First-principles data

Zr2La2O7 pyrochlore by PBEsol, at 300 K with vibrations -> V(300 K) from PBEsol including phonons 14.24 A^3/atom; vs lab value: volume 14.26 Å³/atom (diffraction)